NbZrTa₂N₄ [Pmm2] / MACE-MPA-0 (machine-learned potential) / volume: 11.1 Å³/atom
Na₂SbInTe₄ [P2/m] / PBEsol / volume: 30.2 Å³/atom
In₃AlAsSb₃ [Pm] / r²SCAN / volume: 32.0 Å³/atom
TiNb₂Fe₂Pd [I4mm] / MACE-MPA-0 (machine-learned potential) / volume: 14.8 Å³/atom
wolframite-type ScTaO4 [P2/c], -2% uniaxial strain along [010] / r2SCAN+SOC / volume: 11.5 Å³/atom
Mg₅Se₂Te₃ [I4̄m2], +1.6% uniaxial strain parallel to [001] / PBEsol / volume: 30.4 Å³/atom
AgIn₂PSe₂ [I4̄m2], (001) biaxial strain, ε = +0.5% / r²SCAN / volume: 27.4 Å³/atom
InAlGa₃PAs₄ [Cm] / r²SCAN / volume: 23.3 Å³/atom
InGaAl3P5 [Imm2], +1% biaxial strain in the (001) plane / r2SCAN+D3(BJ)-ATM / volume: 21.4 Å³/atom
CsRbK₂ZnP₂ [R3m] / HSE06 / volume: 38.3 Å³/atom
ZrCuGeSi [P4/nmm] / LDA / volume: 15.4 Å³/atom
Cs₂SeN₂ [R3̄m] / HSE06 / volume: 32.3 Å³/atom
Ag2CoAl3 [P4/mmm] / PET-OMat-S (machine-learned potential) / volume: 15.0 Å³/atom
ScAl₄P₅ [I4̄] / B1WC / volume: 21.2 Å³/atom
ScIn₂AlN₄ [I4̄] / PBEsol / volume: 13.7 Å³/atom
CuAlO2 [I-42d] / vdW-DF2 / volume: 11.9 Å³/atom; vs lab value: CuAlO2 (R-3m): volume 10.04 Å³/atom (diffraction)
Ga5Si [P-62m] / PBEsol / volume: 17.2 Å³/atom
SrSnWO₆ [P312] / HSE06 / volume: 14.6 Å³/atom
baddeleyite-type TiO₂ [P2₁/c], (001) biaxial strain, ε = -1.5% / PET-MAD-S 1.6 (machine-learned potential) / volume: 9.6 Å³/atom; vs lab value: unstrained TiO2 (P21/c): volume 8.68 Å³/atom (diffraction)
TiIrRhSn [I4̄m2] / r2SCAN+SOC / volume: 15.6 Å³/atom
TiTaCr₄ [F4̄3m], (110) biaxial strain, ε = +1% / HSE06 / volume: 13.3 Å³/atom
LaRu2In2C [P4/mmm] / PET-OMAD-S (machine-learned potential) / volume: 17.9 Å³/atom
Nb₄ZnAlC₂ [P6̄m2] / SevenNet-0 (machine-learned potential) / volume: 14.8 Å³/atom
Cs2K3NaH4F2 [C2], +1.5% biaxial strain in the (001) plane / PBEsol / volume: 23.1 Å³/atom